Simulation summary

Compound & Symmetry & Case & Theory & Formation enthalpy [eV atom⁻¹] & experiment \\
\hline
Mg$_{9}$Sb$_{2}$AsN$_{3}$ & P$\bar{3}$m1, No. 164 & - & r²SCAN+rVV10 & -0.82 & - \\
TiVO$_{4}$ & Pma2, No. 28 & - & hybrid DFT (HSE06) & -2.88 & - \\
Mg$_{8}$Se$_{2}$S$_{5}$Cl$_{2}$ & Immm, No. 71 & - & r²SCAN+rVV10 & -1.72 & - \\
KMg$_{2}$BiTe & Pnnm, No. 58 & - & HSE06+D3 & -0.76 & - \\
Cs$_{2}$Y$_{6}$Ge$_{5}$Se$_{7}$ & P1, No. 1 & - & DFT (r2SCAN) & -1.41 & - \\
Ni$_{2}$Pt$_{3}$ & R$\bar{3}$m, No. 166 & - & DFT (r2SCAN) & -0.13 & - \\
MgHfAs2 & R-3m & - & DFT (r2SCAN) & -0.93 & - \\
Fe$_{2}$AlB$_{2}$ & Pbam, No. 55 & - & DFT (r2SCAN) & -0.32 & - \\
LaB3O6 & C2/c & - & hybrid DFT (HSE06) & -2.89 & - \\
Cd2AlAsCl4 & I41/a & - & r²SCAN+rVV10 & -1.21 & - \\
Ca5Al6V4O24 & I4122 & - & hybrid DFT (HSE06) & -2.90 & - \\
NaBeP & P63/mmc & - & r²SCAN+rVV10 & -0.59 & - \\
V$_{2}$GaAl$_{20}$ & Fd$\bar{3}$m, No. 227 & - & DFT (r2SCAN) & -0.08 & - \\
CeUSb2 & R-3m & - & DFT (r2SCAN) & -1.07 & - \\
Al$_{2}$SiSe & P$\bar{4}$m2, No. 115 & - & r²SCAN+rVV10 & -0.34 & - \\
CsTaN2 & I-42d & - & DFT (r2SCAN) & -1.13 & - \\
3R-MoSe2 & R3m & - & r²SCAN+rVV10 & -0.75 & MoSe2 (P63/mmc): formation enthalpy = -234.2 kJ/mol (powder, 298.15 K, fluorine-combustion calorimetry) \\
CaNi$_{14}$FeO$_{16}$ & Cmmm, No. 65 & - & r²SCAN+U & -1.36 & - \\
Bi$_{2}$O$_{5}$ & C2/c, No. 15 & non-spin-polarized & r²SCAN+U & -0.84 & - \\
ordered ThGe$_{0.5}$Si$_{1.5}$ & Imm2, No. 44 & - & hybrid DFT (HSE06) & -0.60 & - \\
Li$_{2}$ZrTeO$_{6}$ & R3, No. 146 & - & DFT (r2SCAN) & -2.30 & - \\
Sr$_{3}$In$_{2}$O$_{5}$Cl$_{2}$ & P4$_{2}$/mnm, No. 136 & - & r²SCAN+rVV10 & -2.56 & - \\
LiLu2Te4 & R-3m & - & DFT (r2SCAN) & -1.30 & - \\
TlMg13Te7Se7 & R3 & - & HSEsol & -1.09 & - \\
In$_{5}$Bi$_{2}$ & C2/m, No. 12 & - & r²SCAN+rVV10 & 0.04 & - \\
LiCa$_{2}$AlAs$_{2}$Se & P2/m, No. 10 & - & DFT (r2SCAN) & -1.41 & - \\
AgCl (silver monochloride) & Cmcm, No. 63 & - & rev-vdW-DF2 & -0.41 & AgCl (NaCl type, Fm-3m): formation enthalpy = -30.36 kcal/mol (298 K) \\
Y2WO6 & P321 & - & DFT (r2SCAN) & -3.29 & Y2WO6 (P2/c): formation enthalpy = -2929 kJ/mol \\
K24AgBi7Cl48 & P-1 & - & HSEsol & -1.67 & - \\
Tl(IO$_{3}$)(SeO$_{4}$) & P2$_{1}$, No. 4 & - & r²SCAN+rVV10 & -0.57 & - \\
ZnIn$_{3}$Al$_{3}$SnN$_{8}$ & P1, No. 1 & - & r²SCAN+rVV10 & -0.70 & - \\
MgBeAlF$_{7}$ & P2$_{1}$3, No. 198 & - & hybrid DFT (HSE06) & -3.59 & - \\